[HSE06] Ba₂LiCuAs₂ (Amm2): average volume per atom = 30.5 Å³/atom
[PBEsol] CaMg₅P₄ (P3̄m1), neutral phosphorus-site vacancy (VP) (next to 3 Ca and 4 Mg), 40-atom cell, chemical potentials of the pure elements: defect formation energy = 3.56 eV
[PBEsol] MoGeSi (P4/nmm), (100) surface, 3.4 Å film: electron work function = 4.28 eV
[r2SCAN+rVV10] trigonal GST-147, substitutional nickel on the germanium site (NiGe), sublattice concentration 1/4: lattice constant a = 4.255 Å, c-axis lattice parameter = 24.05 Å, ⟨d⟩ from the doped site to its 6 NNs = 2.803 Å, atomic volume change ΔΩ/Ω0 = -1.056 %
[optB88-vdW] Y2Ir3Si5 (C2/c), Al substituting for Si (site 1 of 3), 1 in 20 (remark: doubtful: it includes the strain energy of another functional's geometry): substitution energy E_sub = -0.04 eV
[PBEsol] MgMnBi₂S₄Cl₂ (C2/m) (remark: not the ground state): bulk elastic modulus = 44 GPa
[PBEsol] ilmenite-type calcium tin oxide, substitutional strontium on the calcium site (SrCa), sublattice concentration 1/6: calculated largest eigenvalue gap in the neighborhood of the Fermi level = 2.951 eV, calculated energy gap between occupied and unoccupied states = 2.951 eV; vs measured: undoped CaSnO3 (R-3): band gap 4.4 eV (powder, optical absorption)
[optPBE-vdW] ScRh₆As₄ (P6̄m2), neutral rhodium-site vacancy (VRh) (11-fold site), 33 atoms/cell: average DOS within approximately ±0.4 eV of the Fermi level = 0.530 states/eV per atom